orthorhombic NaCu2O2 [No. 62]
functional: r2SCAN
bulk modulus B: 74 GPa

orthorhombic Zr6O2N [No. 58]
functional: phonons alone in r²SCAN, at 300 K
electron λ_mfp (300 K, r2SCAN): 3.6 nm

MoPd2 [Immm], (110) surface
functional: r²SCAN+rVV10
E_vac − E_F: 4.99 eV

triclinic Li3Hf2V3O10 [No. 2]
functional: r²SCAN+U
total magnetic moment per atom: 0.00 μB/atom

TaO [Pm-3m]
functional: r2SCAN
atomic volume: 12.4 Å³ per atom
experimental value: TaO (Fm-3m): volume = 10.50 Å³/atom (diffraction)

tetragonal HfTa2N [No. 129]
functional: r2SCAN
spectral width of the hyperbolic region: 0.00 eV
chroma in the L*a*b* color space: 7
L* value: 77
a*: 6
CIE b*: 3
smallest principal plasma frequency ħω_p: 3.82 eV

D0a NbNi3
functional: r2SCAN
spectral width of the hyperbolic region: 0.00 eV
chroma in the L*a*b* color space: 1
L* value: 81
a*: -1
CIE b*: -1
smallest principal plasma frequency ħω_p: 2.79 eV

Co8Ge [I4/mmm]
functional: r2SCAN
total magnetic moment per atom: 1.58 μB/atom

MgAl2GeN4 [I-42m]
functional: Boltzmann equation in r²SCAN
off-diagonal fraction κ_OD/κ_L at 300 K (BTE, r2SCAN): 0.18 %
κ_L,max/κ_L,min at 300 K (r2SCAN, BTE): 1.04
worst-direction phonon thermal conductivity k_ph at 300 K (Boltzmann transport, r2SCAN): 89.98 W/mK
average phonon linewidth-to-frequency ratio at 300 K from the Boltzmann transport equation with r2SCAN: 0.25 %
r²SCAN-calculated mean κ_ph at 300 K: 92.4 W/mK

tetragonal Fe3Co4Si [No. 139]
functional: Meep, on r²SCAN
extinction ratio of the wire-grid polariser at a wavelength of 193 nm: 21.6 dB
wire-grid transmission for the passed polarisation at 193 nm: 27 %

Bi4SnS7 [P-3m1]
functional: HSE06+D3
atomic volume: 24.5 Å³ per atom

tetragonal Li4ReO5 [No. 87]
functional: r2SCAN
shear modulus: 69 GPa
E: 164 GPa